Calculated properties

DFT-LDA predicts that Ba4Te3O (space group Pm-3m) has an electron effective mass m* of 0.38 m_e.

LC-ωPBE gives Ruddlesden–Popper Cd2Cs3Cl7 a calculated E_gap of 9.01 eV. In the lab, Cd2Cs3Cl7 (Ruddlesden-Popper n=2, I4/mmm) shows an optical gap of 4.7 eV (nanostructure, diffuse reflectance UV-vis).

r2SCAN meta-GGA predicts that CaSrO4 (space group P2/c, no. 13) has a formation energy of -2.11 eV/atom.

GGA-PBEsol predicts that AlWCo2 (space group P4/mmm, no. 123) has a formation energy of -0.30 eV/atom.